First-principles data

Compound, Space group, Case, Functional, Remark, Magnetic moment [Bohr magnetons per atom], experiment
ThCr2Si2-type Co2S2Tl, I4/mmm, -, vdW-DF-cx, -, 0.33, net moment = 0.328 μB/atom (from the saturation magnetisation)
F7FeInNa2, Imma, -, r²SCAN, -, 0.00, -
Hf2NbO8Ti, P2, +0.75% uniaxial strain along [010], PBEsol, -, 0.06, -
HgMgNdRb, F-43m, -, MS2, not the ground state, 1.10, -
TiSi2, Fm-3m, -, PBE+SOC, -, 0.00, -
Co2GaGePt2, P-6m2, on the lattice of Co2Pt2SiGe, PBE, -, 0.30, -
La4NiO7, C2/m, -, PBE+U, -, 0.00, -
I6TiV, P-31m, -, HSEsol, -, 0.37, -
AgFeO2, R-3m, +3% uniaxial strain along [1-100], PBEsol, -, 0.26, -
BaFe2I2P2, Immm, spins alternating (001) planes, PBEsol, -, 0.00, -
Cr2Hf2N5Nb, R3m, -3% biaxial strain in the (0001) plane, LDA, doubtful, 0.35, -
N2TiZr, P-6m2, -, LAK, -, 0.17, -
BFe, Cmcm, -, PBEsol, -, 0.66, BFe (Pnma): saturation moment per atom = 0.56 μB (extrapolated to 0 K)
TiCrCN, R3m, -, PBE, not the ground state, 0.49, -
AuCrO2, C2/m, -, rSCAN, -, 0.00, -
Al5FeMgNi3, P3m1, -, PBE, -, 0.12, -
C2FeO6Zn, P-1, -, PBE+U, -, 0.40, -
D03 Fe3Si, -, -, PBE, -, 1.25, "saturation moment per atom = 1.15 μB (D0_3, polycrystal, 300 K, MPMS magnetometry)"
Bi2IO4Pr, P4/mmm, "+1% uniaxial strain along [100], other dimensions held", PBEsol, -, 0.23, -
CaCu5-type Co5La, P6/mmm, -, vdW-DF2, -, 1.14, "saturation moment per atom = 1.41 μB (4.2 K, magnetization)"
Ag2F5Mn, C2/c, -, PBE+U, -, 0.00, -
MoCrSi2, P21, -2.4% biaxial strain in the (001) plane, PBE, doubtful, 0.30, -
FeN2V, P-4m2, "-3% uniaxial strain along [100], other dimensions held", PBEsol, -, 0.11, -
Mn3Ni2Si, Fd-3m, +1% biaxial strain in the (001) plane, r2SCAN+rVV10, -, 1.94, -
lambda-MnO2, -, -2.25% biaxial strain in the (001) plane, PW91, -, 1.00, -
L12 Pt3Fe, Pm-3m, -, WC, not the ground state, 1.07, "Pt3Fe (disordered fcc, Fm-3m): saturation moment per atom = 1 μB (disordered by cold working, low temperature)"
C2Mn5ScSn2, I4/mmm, -, PBEsol, -, 1.37, -
MnO3Ti-II, -, -, mBJ, -, 0.00, -
H3MnNa, Pm-3m, -0.75% biaxial strain in the (111) plane, PBE, not the ground state, 0.00, -
IrNa4O6Ru, C2, at 4 GPa, PBE, -, 0.25, -
O8PbV3, Cmmm, -, HSE06, -, 0.25, -
BiIMn2, P3m1, -, r²SCAN, -, 0.00, -